| Compound | Symmetry | System | experiment | Functional | Remark | Result |
|---|---|---|---|---|---|---|
| SrCaO2 | R-3m | at 4 GPa | - | rigid-ion Morse (force field) | - | atomic volume 14.6 Å3/atom |
| D022 NbGa3 | - | - | - | MACE-MPA-0 (machine-learned potential) | - | min. optical phonon freq. at Γ (imag. as negative) 85.76 cm^-1 |
| NbS2Cl2 | C2/m | -3.6% uniaxial strain along [001] | unstrained NbS2Cl2 (C2/m): volume = 21.75 Å³/atom (diffraction) | MACE-MPA-0+D3(BJ) (machine-learned potential) | - | atomic volume 21.2 Å3/atom |
| spinel MgGa2O4 | - | - | - | GGA-PBEsol | - | heat of formation -2.25 eV atom⁻¹ |
| B20 MnSi | - | -2.25% biaxial strain in the (001) plane, other dimensions held | - | PET-OMat-S (machine-learned potential) | - | E_strained − E_unstrained 15.56 meV per atom; ⟨σ∥⟩ (tension positive) -10.32 GPa |
| GeBi2Se2Te2 | - | 2D form | - | rev-vdW-DF2 | - | heat of formation -0.19 eV atom⁻¹ |
| CaSc2Si2 | P4mm, #99 | - | - | GGA-PBEsol | - | atomic volume 29.0 Å3/atom |
| LaNi2 | P6/mmm, #191 | on the lattice of LaAg2 | - | CHGNet 0.3.0 (machine-learned potential) | - | min. optical phonon freq. at Γ (imag. as negative) -74.13 cm^-1 |
| Sb2SeTe2 | - | 2D form | - | HSE06@PBE | - | theoretical minimum direct energy gap 1.206 eV |
| CuSnO3 | C2/m | - | - | LDA+U | - | net magnetic moment μ 0.20 μ_B/atom |
| orthorhombic tridymite (SiO2) | C2221, #20 | +1.5% uniaxial strain along [100] | - | Tersoff (force field) | - | E_strained − E_unstrained 0.806 meV per atom; uniaxial stress (tension positive) 1.085 GPa |
| GeSiO4 | C2, #5 | -0.75% uniaxial strain along [100] | - | GGA-PBE | - | atomic volume 15.9 Å3/atom |
| W2Se3S | - | sheet, +0.5% biaxial strain in its plane | - | PW91 | - | electron band mass 0.37 m_0 |
| Mn3Co2Ni7 | P2/m, #10 | +0.8% biaxial strain in the (001) plane | - | GGA-PBEsol | - | lattice parameter along the a axis 4.992 Å; lattice parameter b 3.494 Å; length of lattice vector c 7.752 Å; crystallographic density Dx 8.931 g cm⁻³; mean nearest-neighbour (NN) spacing 2.455 Å; minimum distance from Mn to its nearest neighbors 2.449 Å |
| Ge3Si | P63mc, #186 | - | - | r²SCAN | - | min. optical phonon freq. at Γ (imag. as negative) 54.66 cm^-1 |
| Mg4InSb | R-3m, #166 | - | - | r²SCAN | doubtful | density of electronic states g(E) within roughly 0.2 eV on either side of the Fermi level 0.196 states/eV per atom |